Computed values

Task: estimate the r2SCAN+rVV10 shifted to the HSE06 gap result for Cs4Rb3KBr8 (space group R-3m).
Answer: refractive index n (λ → ∞) 1.62, electronic dielectric constant 2.61, 589 nm refractive index 1.64, Δn(λ → ∞) 0.002, birefringence value (Δn) at λ = 589 nm 0.003 and Abbe value 38

Q: What does r2SCAN give for La2ZnZrO6 (space group R-3, no. 148)?
A: The ΔEf is -3.28 eV/atom.

Q: What does r2SCAN give for SrPtAl2Ge (space group I4mm)?
A: The imaginary part of the interband dielectric function at 0.5 eV is 17, the imaginary part of the interband dielectric function at 0.75 eV is 15, the imaginary part of the interband dielectric function at 1 eV is 12, the imaginary part of the interband dielectric function at 1.25 eV is 14, the imaginary part of the interband dielectric function at 1.5 eV is 14 and the imaginary part of the interband dielectric function at 2 eV is 20.

Task: estimate the r2SCAN result for TiCuSi (space group Pnma, no. 62).
Answer: ΔEf -0.57 eV/atom

Task: estimate the r2SCAN result for mullite-type Bi2Ga4O9.
Answer: B0 104 GPa
Experiment gives it a bulk modulus of 102 GPa (synchrotron powder XRD in diamond anvil cell).

Q: What does HSE06 give for CuAs3O8 (space group C2/m, no. 12)?
A: The theoretical bandgap energy is 0.97 eV.

Q: What does r2SCAN give for K4Ni(N3)6·2H2O (space group P-1, no. 2)?
A: The elastic constant C11 is 33.8 GPa, the elastic constant C12 is 20.0 GPa, the elastic constant C13 is 12.4 GPa, the elastic constant C22 is 57.9 GPa, the elastic constant C23 is 17.7 GPa and the elastic constant C33 is 34.5 GPa.

Q: What does r2SCAN give for Hf3ZrCo (space group Cmmm, no. 65)?
A: The average QTAIM atomic volume of Hf is 20.0 Å^3, the average QTAIM atomic volume of Zr is 20.1 Å^3 and the average QTAIM atomic volume of Co is 20.2 Å^3.

Task: estimate the r2SCAN result for Ba3Sr2Pd (space group Immm).
Answer: d ln μ/d ln V of the magnetic moment μ 1.81 and B 12.2 GPa

Q: What does r2SCAN+rVV10 give for Cs2KThAt6 (space group P4/mmm)?
A: The Fermi-level DOS including spin-orbit effects is 0.42 per eV per atom.

Task: estimate the r2SCAN+U result for In2CrF5 (space group P-1, no. 2).
Answer: mh* at 5° from [1−10] 0.39 m_0, mh* at 13° from [110] 0.87 m_0 and effective mass of holes at 6° to the ab-plane normal 1.5 m_0

Task: estimate the r2SCAN result for BaMg2Si2 (space group I4/mmm, no. 139).
Answer: imaginary part of the interband dielectric function at 0.5 eV 7.9, imaginary part of the interband dielectric function at 0.75 eV 9.9, imaginary part of the interband dielectric function at 1 eV 7.7, imaginary part of the interband dielectric function at 1.25 eV 14, imaginary part of the interband dielectric function at 1.5 eV 14 and imaginary part of the interband dielectric function at 2 eV 18

Task: estimate the r2SCAN+rVV10 result for BaPt(CN)4·4H2O (space group C2/c).
Answer: electron mass parallel to the c-axis 0.15 m_0, electron mass parallel to the b-axis 13 m_0 and conduction-band effective mass along the bc-plane normal 15 m_0

Q: What does r2SCAN give for Sr3OS2 (space group C2/c, no. 15)?
A: The theoretical minimum direct band gap is 3.07 eV.

Q: What does r2SCAN give for Ba2Au6GaGe (space group Immm, no. 71)?
A: The V/N is 25.1 Å^3/atom.

Q: What does r2SCAN give for Sc5Ge2Sb2 (space group Cmce)?
A: The 3d-projected local density of states at the Fermi level per eV per scandium atom is 1.21, the 4s-projected local density of states at the Fermi level per eV per germanium atom is 0.005, the 4p-projected local density of states at the Fermi level per eV per germanium atom is 0.067, the 5s-projected local density of states at the Fermi level per eV per antimony atom is 0.006 and the 5p-projected local density of states at the Fermi level per eV per antimony atom is 0.054.

Q: What does r2SCAN give for Ti5Al2C2N (space group R-3m, no. 166)?
A: The imaginary part of the interband dielectric function at 0.5 eV is 49, the imaginary part of the interband dielectric function at 0.75 eV is 28, the imaginary part of the interband dielectric function at 1 eV is 25, the imaginary part of the interband dielectric function at 1.25 eV is 23, the imaginary part of the interband dielectric function at 1.5 eV is 21 and the imaginary part of the interband dielectric function at 2 eV is 18.

Q: What does r2SCAN+rVV10 give for RbAuTe2 (space group P4/mbm, no. 127)?
A: The NN Au–Te separation is 2.67 Å and the NN Rb–Te separation is 3.75 Å.

Q: What does r2SCAN give for SrCuScSe3 (space group Cmcm, no. 63)?
A: The copper 3d occupation number per atom is 9.7, the occupied Cu 3d band centre relative to the VBM is -2.20 eV, the scandium 3d occupation number per atom is 1.7, the selenium 4p occupation number per atom is 5.0 and the occupied Se 4p band centre relative to the VBM is -3.09 eV.

Task: estimate the r2SCAN result for CaRhPN (space group P4/nmm, no. 129).
Answer: NN P–N separation 1.62 Å, NN Ca–N separation 2.33 Å and NN Rh–P separation 2.33 Å

Q: What does r2SCAN+SOC give for La3ONSe2 (space group C2/m, no. 12)?
A: The r2SCAN-calculated gap including spin-orbit effects is 2.17 eV.

Q: What does r2SCAN give for Rb3TlZn2F8 (space group P-3m1, no. 164)?
A: The hole effective mass in the ab plane is 3.2 m_0.

Q: What does HSE06 give for La2ZrS5 (space group Pnma, no. 62)?
A: The theoretical minimum direct band gap is 1.87 eV and the theoretical band gap including spin-orbit coupling is 1.86 eV.

Task: estimate the r2SCAN result for La2MgCo (space group P4/mmm).
Answer: ⟨q_Bader⟩(La) 0.89 e, ⟨q_Bader⟩(Mg) -0.42 e and ⟨q_Bader⟩(Co) -1.37 e